Calculated properties

As measured, unstrained CuS (P63/mmc) has a volume of 17.01 Å³/atom (diffraction). When CuS [P6₃mc, no. 186] ((0001)-plane biaxial strain: -2.4%) is calculated with DFT-HSE06, the cell volume per atom is 17.1 Å³ per atom. We ran DFT-PBEsol on CrRh [P4/mmm, no. 123] and found that its cell volume per atom is 12.4 Å³ per atom. We ran HSE12 on HfTaAg [P4/nmm, no. 129] and found that its cell volume per atom is 19.1 Å³ per atom. When Os₃As₂ [P3̄m1, no. 164] is calculated with DFT-PBEsol, the cell volume per atom is 15.3 Å³ per atom. When Hf3Ru2Au [P4/mmm] is calculated with DFT-r2SCAN, the cell volume per atom is 17.7 Å³ per atom. When CuHg₂AlSe₄ [I4̄2m, no. 121] is calculated with DFT-HSE06, the cell volume per atom is 25.5 Å³ per atom. When MgLu₂Al₇ [P4̄m2, no. 115] is calculated with DFT (LDA), the cell volume per atom is 19.1 Å³ per atom. We ran PET-OMat-S (machine-learned potential) on TaRuNiAl [F4̄3m, no. 216] and found that its cell volume per atom is 14.3 Å³ per atom. When BaMgSi₃ [I4̄m2, no. 119] is calculated with DFT-r2SCAN, the cell volume per atom is 22.5 Å³ per atom. We ran DFT-PBEsol on CsAuMgTe₂ [Cmme, no. 67] ((010)-plane biaxial strain: +1.5%) and found that its cell volume per atom is 35.0 Å³ per atom. When SrPdGe₃ [I4mm, no. 107] (at 5 GPa) is calculated with SevenNet-0 (machine-learned potential), the cell volume per atom is 20.0 Å³ per atom. Experiment gives unstrained ScTe (P63/mmc) a volume of 24.71 Å³/atom (293 K, diffraction). We ran DFT-PBEsol on ScTe [P6₃/mmc, no. 194] ((0001)-plane biaxial strain: +0.8%) and found that its cell volume per atom is 24.5 Å³ per atom. We ran DFT-HSE06 on K2VCl3F [Immm] (remark: not the ground state) and found that its cell volume per atom is 23.9 Å³ per atom. We ran PET-MAD-S 1.6 (machine-learned potential) on LiSr₂CuAs₂ [P6̄m2, no. 187] and found that its cell volume per atom is 22.9 Å³ per atom. We ran r2SCAN+SOC on Pt₂Rh [P3̄m1, no. 164] and found that its cell volume per atom is 14.8 Å³ per atom. When W₂CuGa [Pmmm, no. 47] is calculated with PET-MAD-S 1.6 (machine-learned potential), the cell volume per atom is 14.5 Å³ per atom. When WCo [Pmma, no. 51] is calculated with DFT-r2SCAN, the cell volume per atom is 12.9 Å³ per atom. Experiment gives unstrained BN (F-43m) a volume of 5.91 Å³/atom (diffraction). When w-BN ((112̄0)-plane biaxial strain: -1%) is calculated with r2SCAN+D3(BJ), the cell volume per atom is 5.8 Å³ per atom. When Sc₂Ni₂Si [Immm, no. 71] ((001)-plane biaxial strain: -0.75%) is calculated with DFT-PBEsol, the cell volume per atom is 14.9 Å³ per atom. When Cd₃Zn₂Te₅ [R3m, no. 160] (-1.5% uniaxial deformation along [112̄0]) is calculated with Stillinger-Weber (force field), the cell volume per atom is 31.4 Å³ per atom. As measured, YCu2In (Fm-3m) has a volume of 17.98 Å³/atom (diffraction). We ran DFT-r2SCAN on Heusler YCu2In [Fm-3m] and found that its cell volume per atom is 17.9 Å³ per atom. When MgHf₂C [P6₃/mmc, no. 194] is calculated with DFT-PBEsol, the cell volume per atom is 17.9 Å³ per atom. When MoZn₃ [Pm3̄m, no. 221] is calculated with AM05, the cell volume per atom is 13.8 Å³ per atom. We ran AM05 on Ag2HfCl6 [R-3] and found that its cell volume per atom is 25.8 Å³ per atom.